Crystal & Symmetry & System & Functional & Remark & Result & experiment \\
\hline
SnFeCa$_2$O$_6$ & P4/mmm, no. 123 & on the lattice of Sr2FeSnO6 & DFT (PBEsol) & - & maximum local spin moment 2.807 μ_B & - \\
VBiS$_4$ & P-6m2, no. 187 & no spin & MS2 & doubtful: it includes the strain energy of another functional's geometry & total energy referenced to the ferromagnetically initialised calculation 247.3 meV per V atom & - \\
Fe3Co3S8 & R-3m & -1.5% biaxial strain in the (0001) plane & DFT (PBE) & - & electronic density of states near the Fermi level (within about 0.4 eV) 0.777 states/eV per atom; spin polarisation near the Fermi level -19.25 %; maximum local spin moment 1.435 μ_B; strain energy E$_s$ 3.685 meV/atom; mean in-plane stress (negative in compression) -2.708 GPa & - \\
ZrGeSi$_4$O$_{12}$ & C2, no. 5 & - & MACE-MPA-0+D3(BJ) (machine-learned potential) & - & polycrystalline shear modulus in the Voigt-Reuss-Hill approximation 21.14 GPa; E$_{Hill}$ 52.57 GPa & - \\
Nb$_2$TiN$_3$ & C2/m, no. 12 & - & DFT (PBE) & - & minimum first-shell coordination distance d$_{min}$ of Ti 2.101 Å; longest Ti–X distance (X = first-shell neighbor) 2.143 Å & - \\
GeSiO$_4$ & Imm2, no. 44 & - & rigid-ion Morse (force field) & - & total-energy difference E − E(ordered P-421m) 0.260 meV/atom & - \\
Sr & P6$_3$/mmc, no. 194 & - & DFT (PBE) & - & cell volume per atom 57 A^3/atom & Sr (Fm-3m): volume 56.32 Å³/atom (diffraction) \\
LaGaTe2H2 & Pmm2 & on the lattice of YGaTe2H2 & DFT (PBEsol) & - & electronic density of states near the Fermi level (within about 0.2 eV) 0.202 states/eV per atom & - \\
BiLiCl$_4$ & - & 2D form & HSE06 hybrid DFT & - & electron affinity 4.2 eV & - \\
awaruite (FeNi$_3$) & - & - & r2SCAN meta-GGA & - & magnetization M 1.3 μB/atom & saturation moment per atom 1.183 μB (magnetic induction) \\
CdO & P4$_2$/mnm, no. 136 & - & PBE+D3(BJ) & - & cell volume per atom 18 A^3/atom & CdO (Fm-3m): volume 12.94 Å³/atom (diffraction) \\
Mn$_2$Sc$_2$N$_3$Cl$_3$ & P-6m2, no. 187 & - & DFT-LDA & doubtful: it includes the strain energy of another functional's geometry & ΔH$_f$ -1.2 eV per atom & - \\
MgZnSe2 & Cm & - & DFT (PBEsol) & - & minimum first-shell coordination distance d$_{min}$ of Mg 2.535 Å; longest Mg–X distance (X = first-shell neighbor) 2.584 Å & - \\
Al$_3$As$_2$Sb & I-4m2, no. 119 & - & r2SCAN meta-GGA & - & elastic tensor component C$_{33}$ 104.9 GPa; elastic tensor component C$_{44}$ 51.14 GPa; VRH Poisson's ratio 0.256; empirically estimated Vickers hardness 6.052 GPa; longitudinal wave velocity of the polycrystalline aggregate 5.591 km/s; isotropic aggregate V$_S$ 3.203 km/s & - \\
AlNi & R-3m, no. 166 & - & DFT (PBE) & - & D$_{calc}$ 5.449 g/cm³; average distance from each atom to its closest neighbor 2.441 Å; a 2.737 Å; c 24.14 Å; avg. NN distance at the Ni site (12 neighbors) 2.612 Å & AlNi (Pm-3m): density 5.86 g/cm³ \\
Cd3F2Br2Cl2 & Fmmm & +1% uniaxial strain along [001], other dimensions held & DFT-LDA & - & electron band mass 0.28 m₀ & - \\
HgLiSi$_{12}$ & P6/mmm, no. 191 & - & GFN1-xTB (tight binding) & without LO-TO splitting & highest phonon wavenumber at q = 0 (without LO–TO splitting) 542 cm^-1 & - \\
TiTaSi$_4$ & F222, no. 22 & - & PET-OMat-S (machine-learned potential) & - & cell volume per atom 14 A^3/atom & - \\
ReWTe$_4$ & P-6m2, no. 187 & at 0.5 GPa & rVV10 & - & a 3.651 Å; c 13.79 Å; D$_{calc}$ 9.182 g/cm³; average distance from each atom to its closest neighbor 2.751 Å; avg. NN distance at the W site (6 neighbors) 2.777 Å & - \\
SnTiBa$_2$O$_6$ & P4/mmm, no. 123 & at 3 GPa & PBE0 & - & calculated bandgap energy 4.0 eV & - \\
Cd3S2Se & P3m1 & - & Stillinger-Weber (force field) & without LO-TO splitting & highest phonon wavenumber at q = 0 (without LO–TO splitting) 372 cm^-1 & - \\
NaCl-type InTe & - & -1% uniaxial strain along [001] & DFT (PBE) & - & calculated bandgap energy 0.0 eV & unstrained InTe (tetragonal TlSe-type, I4/mcm): band gap 0.4 eV (77 K, scanning tunnelling spectroscopy) \\
SnS$_2$ & - & 2D form & DFT (PBE) & - & a 3.699 Å; average distance from each atom to its closest neighbor 2.598 Å; distance between the outermost atomic planes 2.958 Å; minimum first-shell coordination distance d$_{min}$ of Sn 2.598 Å; longest Sn–X distance (X = first-shell neighbor) 2.598 Å & - \\
Al$_2$Ni$_9$Pd & P4/mmm, no. 123 & - & rSCAN & - & magnetization M 0.3 μB/atom & - \\
OsMgSrO$_4$ & I4mm, no. 107 & - & DFT (PBEsol) & - & cell volume per atom 13 A^3/atom & - \\
Hf$_2$BiKO$_6$ & I-42m, no. 121 & - & DFT (PBE) & - & electron band mass 0.46 m₀ & - \\
Ga$_2$MgP$_2$ & R-3m, no. 166 & on the lattice of MgGa2As2 & DFT (PBE) & - & average distance from each atom to its closest neighbor 2.581 Å; avg. NN distance at the P site (6 neighbors) 2.688 Å & - \\
MgMnCl$_2$Br$_2$ & C2/m, no. 12 & - & DFT (PBE) & - & magnetization M 0.8 μB/atom & - \\
W$_2$O$_3$S$_3$ & Cmm2, no. 35 & +1% uniaxial strain along [010], other dimensions held & DFT (PBEsol) & - & calculated bandgap energy 0.0 eV & - \\
Mo$_2$SSe$_2$Te & P3m1, no. 156 & at 4 GPa & DFT-LDA & - & calculated minimum direct band gap 0.994 eV & - \\
Ag$_6$TeSe$_5$ & P3m1, no. 156 & -0.75% uniaxial strain along [0001] & DFT (PBEsol) & - & a 4.306 Å; c 18.54 Å; D$_{calc}$ 6.524 g/cm³; average distance from each atom to its closest neighbor 2.534 Å; minimum first-shell coordination distance d$_{min}$ of Ag 2.549 Å; longest Ag–X distance (X = first-shell neighbor) 2.702 Å & - \\
InTeI & P2$_1$/c, no. 14 & - & HSE06@PBE & - & calculated minimum direct band gap 1.812 eV & - \\